First-principles data

When cubic ZrN(100) on rhombohedral MgPSe3(0001) is calculated with r2SCAN+rVV10, the minimum atom–atom distance between film and substrate is 2.78 Å and the interface dipole potential is -2.18 eV.
We ran r2SCAN+rVV10 on Fm-3m TiN(100) on P4/ncc Sr3SiO5(101) (remark: this method failed a lab check: work of separation) and found that its interfacial work of separation is 1.31 J/m^2.
When orthorhombic LaAsTe(100) on β-PbF2(111) is calculated with r2SCAN+rVV10, the interfacial work of separation is 0.583 J/m^2, the minimum atom–atom distance between film and substrate is 2.40 Å and the interface dipole potential is -0.133 eV.
We ran r2SCAN+rVV10 on I4mm BaSrTi2O6(100) [perovskite (110)] on Pnma YScO3(100) and found that its interfacial work of separation is 2.87 J/m^2, its minimum atom–atom distance between film and substrate is 1.90 Å and its interface dipole potential is 0.221 eV.
We ran r2SCAN+rVV10 on WSi2N4 on MgAl2S4 and found that its binding energy between the layers is 16.1 meV/Å^2, its vertical distance between the layers is 3.23 Å and its interface dipole energy is -0.0778 eV.
We ran r2SCAN+rVV10 on Pna21 BiInO3(100) on I-42d AgInS2(110) and found that its interfacial work of separation is 1.08 J/m^2, its minimum atom–atom distance between film and substrate is 2.10 Å and its interface dipole potential is -0.419 eV.
When Cr3FeAs4 (011) (P2/m) is calculated with r²SCAN, the work function φ is 5.04 eV.
We ran r2SCAN+rVV10 on 2H-CuScO2 and found that its work of adhesion to Ag(001) (r2SCAN+rVV10) is 0.84 J/m^2, its r2SCAN+rVV10 interfacial energy with Ag(001) is 1.52 J/m^2 and its W_ad/W_coh with Ag(001) (r²SCAN+rVV10) is 0.33.
We ran r²SCAN on Si(100) contacted by TaSi2 and found that its interface energy per unit area is 1.56 J/m^2.
When orthorhombic YF3(101) on rhombohedral CdCl2(0001) is calculated with r2SCAN+rVV10, the interfacial work of separation is 0.249 J/m^2, the minimum atom–atom distance between film and substrate is 2.89 Å and the interface dipole potential is 0.297 eV.
We ran r2SCAN+rVV10 on P-62m TaN(10-10) on Pnma TiSi(110) and found that its interfacial work of separation is 3.50 J/m^2, its minimum atom–atom distance between film and substrate is 1.99 Å and its contact potential difference is -0.654 eV.
Experiment gives Y3GaO6 (Cmc21) a band gap of 5.49 eV (powder, UV-visible absorption). When Y3GaO6 (Cmc21) is calculated with HSE06, the theoretical E_g is 5.45 eV.
We ran r2SCAN+rVV10 on δ-NbN(100) on trirutile MgSb2O6(001), lattice match 2 (remark: this method failed a lab check: work of separation) and found that its interfacial work of separation is 3.37 J/m^2.
We ran r2SCAN+rVV10 on anti-ThCr2Si2-type La2BiO2(103) on tetragonal HgCdTe2(100) [zincblende (110)] and found that its minimum atom–atom distance between film and substrate is 2.90 Å and its interface dipole potential is -1.44 eV.
We ran r²SCAN on B solute in Cu at 750 K and found that its grain boundary segregation free energy is -1.40 eV, its GB segregation energy at the energetically preferred site is -1.69 eV and its volume change per dissolved impurity atom is 10.3 Å^3.
We ran HSE06 with spin–orbit coupling on Al0.625Ga0.375N/GaN on AlN(0001) (remark: this method failed a lab check: barrier for holes) and found that its valence band offset (Al0.625Ga0.375N relative to GaN) is -0.599 eV.
When cubic GeTe(110) grown on rhombohedral CaCN2(01-12) is calculated with r2SCAN+rVV10 with HSE06 band edges, the valence band offset (GeTe relative to CaCN2) is 1.63 eV and the conduction band offset (GeTe relative to CaCN2) is -2.94 eV.
When Sc2AlSi2 (210) (P4/mbm) is calculated with r²SCAN, the work function φ is 4.36 eV.
When I4/mmm MoSi2(101) on Pnma P2O5(100), fit 2 is calculated with r2SCAN+rVV10, the minimum atom–atom distance between film and substrate is 2.64 Å and the interface dipole potential is 0.301 eV.
When tetragonal Zr3Te(101) on monoclinic Ag2SiS3(10-1) is calculated with r2SCAN+rVV10 (remark: this method failed a lab check: work of separation), the interfacial work of separation is 2.34 J/m^2.
When Mo(110) on Ta-ended Ta2N(0001) (ε-Fe2N structure) is calculated with r2SCAN+rVV10, the interfacial work of separation is 6.36 J/m^2, the metal–substrate work of adhesion W_a (not exceeding 2σ_metal) is 6.36 J/m^2, the equilibrium wetting angle θ_eq is 27.6 deg and the interface distance d_int is 2.25 Å.
We ran r2SCAN+rVV10 with HSE06 band edges on cubic ZnS(111)B grown on trigonal Er2O2Se(0001), lattice match 2 (remark: 4f levels left out) and found that its valence band offset (ZnS relative to Er2O2Se) is -1.56 eV and its conduction band offset (ZnS relative to Er2O2Se) is -1.13 eV.
When rhombohedral RbHoO2(10-14) on fluorite CaF2(111) is calculated with r2SCAN+rVV10, the interfacial work of separation is 0.563 J/m^2, the minimum atom–atom distance between film and substrate is 2.35 Å and the interface dipole potential is -1.17 eV.
When rhombohedral LaAlO3(10-14) grown on orthorhombic LaCrO3(001) is calculated with r2SCAN+rVV10 with HSE06 band edges, the valence band offset (LaAlO3 relative to LaCrO3) is -0.928 eV and the conduction band offset (LaAlO3 relative to LaCrO3) is -0.0916 eV.
We ran r2SCAN+rVV10 with HSE06 band edges on triclinic HfZrO4(001) [baddeleyite (001)] grown on rhombohedral Bi2Te2S(0001) and found that its valence band offset (HfZrO4 relative to Bi2Te2S) is -2.75 eV and its conduction band offset (HfZrO4 relative to Bi2Te2S) is 2.38 eV.
We ran r2SCAN+rVV10 on tetragonal Sn(100) on rhombohedral SrSn2As2(0001) and found that its interfacial work of separation is 0.556 J/m^2, its minimum atom–atom distance between film and substrate is 3.14 Å and its contact potential difference is 0.351 eV.
We ran r2SCAN+rVV10 with HSE06 band edges on rhombohedral NaBiO3(0001) grown on cubic BaSnO3(100) and found that its valence band offset (NaBiO3 relative to BaSnO3) is -1.85 eV and its conduction band offset (NaBiO3 relative to BaSnO3) is -1.80 eV.
When fcc Au(100)/cubic PbTe(100) is calculated with r2SCAN+rVV10 with HSE06 band edges (remark: this method failed a lab check: a barrier's change between two metals on one substrate), the Schottky barrier Φ_p is 0.636 eV.
When P63/mmc Ti3SiC2(0001) on P-3m1 TiSe2(0001) is calculated with r2SCAN+rVV10, the interfacial work of separation is 2.75 J/m^2, the minimum atom–atom distance between film and substrate is 2.45 Å and the contact potential difference is -0.689 eV.
When the a-Ca0.9B0.1O1.05–GaN interface is calculated with r2SCAN with hybrid band edges (remark: a learned potential made the glass; this method failed a lab check: barrier for electrons), the CBO (barrier for electrons) is 1.50 eV.
We ran r2SCAN+rVV10 with HSE06 band edges on SiC(100) (F-43m) grown on tetragonal SnO2(100), lattice match 2 and found that its valence band offset (SiC relative to SnO2) is 1.43 eV and its conduction band offset (SiC relative to SnO2) is 0.804 eV.
We ran r2SCAN+rVV10 on Cmc21 Ge2ON2(110) on P42/nmc ZrO2(100) and found that its interfacial work of separation is 1.98 J/m^2, its minimum atom–atom distance between film and substrate is 1.77 Å and its interface dipole potential is 1.38 eV.